Simulation summary

EAM (force field) run on Fe2CoAu (P4/mmm, tetragonal), -1.5% biaxial strain in the (110) plane finished: cell volume per atom = 12.2 Å³ per atom
r2SCAN run on LaBiAl2O6 (R32, rhombohedral) finished: cell volume per atom = 10.8 Å³ per atom
PET-OMAD-S (machine-learned potential) run on Ni2Al (P-3m1, trigonal), +1% biaxial strain in the (11-20) plane finished: elastic strain energy = 2.155 meV/atom, ⟨σ_∥⟩ (tension positive) = 3.046 GPa
PBE run on magnesium tin nitride (P3m1, trigonal), -1% biaxial strain in the (0001) plane finished: cell volume per atom = 14.2 Å³ per atom
PBE run on Li4ZrO4 (Cmcm) (remark: doubtful: it includes the strain energy of another functional's geometry) finished: formation energy from the elements = -2.40 eV per atom [experiment: Li4ZrO4 (phase not stated): formation enthalpy -567 kcal/mol (single crystal, 298 K)]
revPBE+D3(BJ) run on NaP2BiSe6 (P21, monoclinic), +0.5% biaxial strain in the (001) plane finished: m_e* = 1.11 m_e
AM05 run on B2 MnAu, +1.5% biaxial strain in the (111) plane finished: density of states within about 0.4 eV of the Fermi energy = 0.586 states/eV per atom
PBEsol run on HgMgSnSe2S2 (C2, monoclinic) finished: formation energy from the elements = -0.55 eV per atom
r2SCAN run on VZrTi2N4 (C2/m, monoclinic) finished: density of states within about 0.2 eV of the Fermi energy = 0.341 states/eV per atom, electron spin polarization in an energy window around E_F = -17.62 %, largest atomic spin magnetic moment = 1.621 μ_B
LDA run on InAlS3 (P63/mmc, hexagonal) finished: hole effective mass (harmonic mean over directions) = 0.731 m_e, modulus of rigidity (Hill average) = 34.59 GPa, E_VRH = 91.90 GPa, C11 = 126.5 GPa, C12 = 87.37 GPa
r2SCAN run on AgSnAs (P42/mmc) finished: density of states within about 0.2 eV of the Fermi energy = 0.293 states/eV per atom
PBE+D3(BJ) run on ZrSSe (P3m1, trigonal) finished: C13 = 9.85 GPa, C33 = 49.22 GPa, C44 = 14.00 GPa, ν (Hill average) = 0.214
MACE-MPA-0 (machine-learned potential) run on ordered Ca4Zn0.5Cd0.5O5 (R-3m, rhombohedral) finished: C44 = 55.74 GPa
PBEsol run on TiVCN (P4/mmm, tetragonal), +2% uniaxial strain along [001] finished: unit-cell parameter a = 2.958 Å, c-axis length = 4.218 Å, density ρ = 5.617 g/cm³, average nearest-neighbor distance = 2.092 Å, shortest bond length from N to its first coordination sphere = 2.092 Å, maximum first-shell bond length around nitrogen = 2.109 Å
PBE run on ordered GeZr0.5Hf0.5O3 (Amm2, orthorhombic) finished: cell volume per atom = 14.3 Å³ per atom
HSE06 run on ordered CdSn0.5Si0.5O3 (R3, rhombohedral), on the lattice of Mg2SnSiO6 finished: theoretical minimum direct band gap = 4.491 eV
PET-OMat-S+D3(BJ) (machine-learned potential) run on strontium lanthanum gallate (I4mm, tetragonal) finished: cell volume per atom = 13.4 Å³ per atom
PBEsol run on paraelectric lithium niobate (remark: doubtful) finished: m_e* = 0.57 m_e
PBEsol run on WMo2Si6 (C222, orthorhombic), -1.5% biaxial strain in the (001) plane finished: elastic strain energy = 8.761 meV/atom, ⟨σ_∥⟩ (tension positive) = -7.259 GPa
PBEsol run on SnSSe, nanosheet (remark: without LO-TO splitting) finished: highest Γ-point phonon frequency = 341 1/cm
PET-OMAD-S (machine-learned potential) run on B1 lutetium monosulfide finished: formation energy from the elements = -1.79 eV per atom [experiment: formation enthalpy -416.6 kJ/mol (powder, 298 K, Knudsen effusion mass spectrometry with Gibbs-Duhem integration)]
PET-OMAD-S (machine-learned potential) run on ordered In0.75Al0.25P0.5As0.5 (R3m, rhombohedral) finished: incompressibility = 62 GPa
PBEsol run on cubic PbHfO3 (Pm-3m) finished: m_e* = 0.26 m_e
rev-vdW-DF2 run on K2TlInO2Se2 (Pmm2, orthorhombic) finished: density of states within about 0.4 eV of the Fermi energy = 0.216 states/eV per atom
PBEsol run on CuIn3 (P63/mmc, hexagonal) finished: density of states within about 0.2 eV of the Fermi energy = 0.379 states/eV per atom
LDA run on CuSb4AlTe8 (C2/m, monoclinic), +1% uniaxial strain along [010] finished: elastic strain energy = 0.451 meV/atom, tension-positive uniaxial stress = 0.471 GPa
LDA run on WSn2Se6 (C2/m) finished: density of states within about 0.2 eV of the Fermi energy = 0.532 states/eV per atom
PBEsol run on ordered Cd0.5Zn0.5WO4 (P2, monoclinic), -3% biaxial strain in the (001) plane, other dimensions held finished: theoretical minimum direct band gap = 2.872 eV
PBEsol run on Zn6S5Se (P3m1) finished: unit-cell parameter a = 3.814 Å, c-axis length = 18.73 Å, density ρ = 4.445 g/cm³, average nearest-neighbor distance = 2.324 Å, shortest bond length from Se to its first coordination sphere = 2.390 Å, maximum first-shell bond length around selenium = 2.438 Å
rigid-ion Morse (force field) run on ordered Li4Si0.5Ge0.5O4 (Amm2, orthorhombic) finished: cell volume per atom = 9.5 Å³ per atom
PBE run on Ga6SbPTe4 (C2/m, monoclinic) finished: density of states within about 0.4 eV of the Fermi energy = 0.364 states/eV per atom
PBEsol run on Ba3SrNb2O9 (P-3m1, trigonal), +1% uniaxial strain along [0001] finished: unit-cell parameter a = 5.901 Å, c-axis length = 7.736 Å, density ρ = 5.903 g/cm³, average nearest-neighbor distance = 2.162 Å, shortest bond length from Sr to its first coordination sphere = 2.394 Å, maximum first-shell bond length around strontium = 2.394 Å